Calculated properties

PET-OMat-S (machine-learned potential) run on InCu4Sc (space group F-43m), uniaxial strain ε = +2.4% along [001] finished: lowest optical phonon frequency at Γ (imaginary shown as negative) = 95.11 cm-1
LDA+U run on Al2Cd2Se3Te2 (space group P-3m1) finished: lowest optical phonon frequency at Γ (imaginary shown as negative) = 29.77 cm-1
Stillinger-Weber (force field) run on HgZnSeTe (space group R3m) finished: lowest optical phonon frequency at Γ (imaginary shown as negative) = 57.67 cm-1
HSE06 run on MgHgZn2Te4 (space group P3m1), -3% biaxial strain in the (0001) plane finished: lowest optical phonon frequency at Γ (imaginary shown as negative) = 25.05 cm-1
PBEsol run on Pt2B (space group Pnnm) finished: lowest optical phonon frequency at Γ (imaginary shown as negative) = 59.60 cm-1, electron-phonon coupling constant λ = 0.365, electronic mean free path ℓ at room temperature = 10.75 nm
PET-OMat-S (machine-learned potential) run on Sn2TiZr5 (space group I4/mmm), applied [001]–[110] shear of +4.5% finished: lowest optical phonon frequency at Γ (imaginary shown as negative) = 52.92 cm-1
r2SCAN run on ZnK2GeO4 (space group I-4) finished: lowest optical phonon frequency at Γ (imaginary shown as negative) = 102.8 cm-1, orientationally averaged electronic relative permittivity εr,∞ = 2.948, mean long-wavelength refractive index = 1.717, refractive index difference ne − no = -0.029
SevenNet-0 (machine-learned potential) run on Ti2BaNaO6 (space group P4/mmm) finished: lowest optical phonon frequency at Γ (imaginary shown as negative) = -187.0 cm-1
HSE06 run on L12 Pt3Fe (space group Pm-3m), biaxially strained by +0.8% in the (001) plane (remark: not the ground state) finished: lowest optical phonon frequency at Γ (imaginary shown as negative) = 110.2 cm-1
MACE-MPA-0 (machine-learned potential) run on In5Cu2Sr (space group C2/m) finished: lowest optical phonon frequency at Γ (imaginary shown as negative) = 46.80 cm-1
HISS run on L12 Ru3Nb (space group Pm-3m), uniaxial strain ε = +2% along [001] finished: lowest optical phonon frequency at Γ (imaginary shown as negative) = 125.4 cm-1
PBEsol run on Al3In2As3Sb2 (space group Imm2) finished: lowest optical phonon frequency at Γ (imaginary shown as negative) = 34.52 cm-1, lattice thermal conductivity (κxx + κyy + κzz)/3 at room temperature = 9.115 W/m·K, mean phonon thermal conductivity κph at room temperature, excluding phonon-isotope scattering = 9.162 W/m·K
LDA run on PbGe (space group C2/m), 2 GPa finished: lowest optical phonon frequency at Γ (imaginary shown as negative) = 27.79 cm-1
PET-OMat-S+D3(BJ) (machine-learned potential) run on B2BrI5 (space group Pm) finished: lowest optical phonon frequency at Γ (imaginary shown as negative) = 26.02 cm-1
r2SCAN+D3(BJ) run on γ-germanium(IV) nitride, 10 GPa finished: lowest optical phonon frequency at Γ (imaginary shown as negative) = 162.6 cm-1, orientationally averaged electronic relative permittivity εr,∞ = 6.006, mean long-wavelength refractive index = 2.451, refractive index difference ne − no = 0.000 [observed: Ge3N4 (Fd-3m) at ambient pressure: refractive index = 2.4 (Brillouin scattering combined with laser ultrasonics)]
SevenNet-l3i5 (machine-learned potential) run on Pd4Mo (space group I4/m), biaxially strained by +2% in the (001) plane finished: lowest optical phonon frequency at Γ (imaginary shown as negative) = 106.2 cm-1
HSE06+D3(BJ) run on Au2BrI (space group P4_2cm) (remark: doubtful: it relaxed to a cell whose proportions differ from the given one's by over 8%) finished: lowest optical phonon frequency at Γ (imaginary shown as negative) = 23.62 cm-1
r2SCAN run on Hg4Se3Te (space group R3m), +2.4% (11-20) biaxial strain, out-of-plane dimension fixed finished: lowest optical phonon frequency at Γ (imaginary shown as negative) = 18.47 cm-1
PET-OMat-S (machine-learned potential) run on Ga2Au2Ba (space group I4/mmm), uniaxial strain ε = +2.25% along [001] finished: lowest optical phonon frequency at Γ (imaginary shown as negative) = 51.01 cm-1
PBEsol run on B2 AlIr (space group Pm-3m), uniaxial strain ε = -0.75% along [001] finished: lowest optical phonon frequency at Γ (imaginary shown as negative) = 294.8 cm-1
HSE06 run on Sn2Hf (space group Cmcm), biaxially strained by -1.5% in the (001) plane finished: lowest optical phonon frequency at Γ (imaginary shown as negative) = 63.61 cm-1
r2SCAN run on tin(IV) sulfide (space group Fd-3m), ε = -3.6% along [001], all other strain components zero finished: lowest optical phonon frequency at Γ (imaginary shown as negative) = 60.69 cm-1
PBEsol run on ilmenite-type sodium manganese trichloride, biaxially strained by +1.5% in the (11-20) plane finished: lowest optical phonon frequency at Γ (imaginary shown as negative) = 79.51 cm-1
r2SCAN run on ScGaN2 (space group P2/m), +2.4% biaxial strain in the (100) plane finished: lowest optical phonon frequency at Γ (imaginary shown as negative) = -111.2 cm-1